DFT results

[DFT-LDA] ZrHf₂S₂Se₄ in Cm, atomically thin sheet, 1-layer slab: VBM depth below vacuum = 6.0 eV
[SevenNet-0 (machine-learned potential)] kotulskite (PdTe) in P6₃/mmc, substitutional silver impurity at the palladium site (Ag_Pd), 1/16 substitution: ΔE_sub = 0.7 eV
[GGA-PBE] TiZrBa₂O₆ in P4mm: a-axis length = 5.797 Å, unit-cell edge length c = 4.235 Å
[GGA-PBE] Ti₂ZrHfS₈ in P2: theoretical density = 4.098 g cm⁻³, ⟨d_NN⟩ = 2.393 Å, a-axis length = 5.635 Å, unit cell dimension b = 7.190 Å, unit-cell edge length c = 6.219 Å, interaxial angle β in the conventional cell = 90.02 °
[r²SCAN+rVV10] CrOCl in Pmmn, atomically thin sheet, thickness of 2 layers: conduction band minimum below the vacuum level = 4.8 eV
[GGA-PBE] orthorhombic PtSi in Pnma, (100) surface, 11.3 Å film: E_vac − E_F = 5.0 eV [experiment: PtSi (Pnma): work function 5.4 eV (approximate mid-value of reported values)]
[r²SCAN+D4] In₅SiGa₂Te₂Se₆ in Cm, intermediate pair (remark: doubtful: it includes the strain energy of another functional's geometry): defect pairing energy (negative when pairing is favourable) = -0.303 eV
[GGA-PBEsol] PtSnTe₄ in Imma, (110) surface, 5.7 Å thick: surface formation energy = 0.3 J m⁻²
[GGA-PBE] MgZn2S2Se in P3m1: static dielectric constant ε_0 = 9
[GGA-PBE] Hg4ZnTe5 in I-4m2, (100) surface, 4.6 Å film: ⟨d_NN⟩ = 2.741 Å, film thickness (nucleus to nucleus) = 2.895 Å, closest atom–atom distance = 2.602 Å
[MACE-MPA-0 (machine-learned potential)] InAl₃Sb₄ in P4̄3m: mixing energy relative to InSb and AlSb in the F4̄3m structure = 7.039 meV/atom
[HSE06@PBE] GaN, (101̄0) surface, 5.6 Å thick: calculated E_g = 2.9 eV [experiment: bulk GaN (wurtzite, P63mc): band gap 3.5 eV]
[GGA-PBE] δ-TiH2 in Fm-3m, (111) surface, 17.9 Å film: surface formation energy = 1.3 J m⁻²
[RPBE] AgKO₂ in Cmcm: calculated maximum bandgap in the neighbourhood of the Fermi energy = 1.513 eV, calculated occupied-unoccupied gap = 0.994 eV
[SCAN] NbMoS2Se2 in P3m1, Sb substituting for Mo, 1 in 4 (remark: doubtful: it includes the strain energy of another functional's geometry): ΔE_sub = 4.3 eV
[DFT-LDA] trigonal Te, (0001) surface, 13.9 Å thick: surface formation energy = 0.7 J m⁻²
[MACE-MPA-0 (machine-learned potential)] HfZrGe2O8 in Cm: K_0 = 135 GPa
[LAK] Ni₃CoGe₂Si₂ in Pm (remark: doubtful: it includes the strain energy of another functional's geometry): enthalpy of formation = -0.2 eV per atom
[PET-OMAD-S (machine-learned potential)] NiPtSi₂ in Pmn2₁, (100) surface, 3.5 Å thick: surface formation energy = 1.7 J m⁻²
[GGA-PBE] AlCu in R-3m, Fe substituting for Al, 1 in 16: density of states within about 0.4 eV of the Fermi energy = 0.380 states/eV per atom, DOS spin polarization near E_F = -13.70 %, total spin moment per cell = 1.931 Bohr magnetons, maximum site-projected spin moment = 1.997 Bohr magnetons
[PBE+D3(BJ)] GaIn₃Se₄ in Pm, atomically thin sheet, 1-layer slab (remark: doubtful): conduction band minimum below the vacuum level = 4.4 eV
[PET-OMAD-S (machine-learned potential)] SnGeSc₂In₂Se₈ in C222: maximum phonon frequency at Γ (simulation cell) = 265.7 1/cm, mixing energy relative to GeScInSe₄ and SnScInSe₄ in the I4̄m2 structure = -1.573 meV/atom
[GGA-PBE] TaV4, (110) film, about 8 Å thick ({321} on the underlying cubic axes), with Ti for the outermost V: calculated E_g = 0.0 eV
[GGA-PBE] HfMgO₃ in I4/mcm: calculated E_g = 2.1 eV
[GGA-PBEsol] Ti₂SiGe in C2/m, (010) surface, 9.1 Å thick: surface formation energy = 1.8 J m⁻²
[PET-OMAD-S (machine-learned potential)] AlInAsSb in R3m, substitutional gallium impurity at the aluminum site (Ga_Al), 1/7 substitution: ΔE_sub = 0.2 eV
[GGA-PBEsol] CoMn in Pm3̄m, (110) surface, 6.0 Å thick: density of states within about 0.2 eV of the Fermi energy = 1.222 states/eV per atom, DOS spin polarization near E_F = 26.33 %, maximum site-projected spin moment = 3.034 Bohr magnetons
[GGA-PBEsol] SnPbSSe in Pmm2, substitutional phosphorus impurity at the sulfur site (P_S), dopant: P, 12.5%: a-axis length = 4.165 Å, unit cell dimension b = 5.906 Å, unit-cell edge length c = 4.284 Å, mean dopant–neighbour distance over the 6 closest atoms = 2.883 Å, change in cell volume per atom = -0.723 %
[GGA-PBEsol] FeSO4F in C2/c (remark: not the ground state): Debye characteristic temperature from elastic data = 478.5 K
[revPBE] 1T-HfS2 in P-3m1, Lu substituting for Hf, under +3% of biaxial strain in the (0001) plane, 1 in 9 (remark: doubtful): total spin moment per cell = 0.003 Bohr magnetons, maximum site-projected spin moment = 0.000 Bohr magnetons
[GGA-PBEsol] ReMoS₂Te₂ in Imm2, (110) surface, 10.0 Å thick: ⟨d_NN⟩ = 2.449 Å, film thickness (nucleus to nucleus) = 9.160 Å, closest atom–atom distance = 2.273 Å
[r²SCAN+rVV10] Suzuki-type MnNa₆Cl₈, neutral chlorine monovacancy (V_Cl) (5-fold site), 30-atom simulation cell: total spin moment per cell = 9 Bohr magnetons, maximum site-projected spin moment = 4.461 Bohr magnetons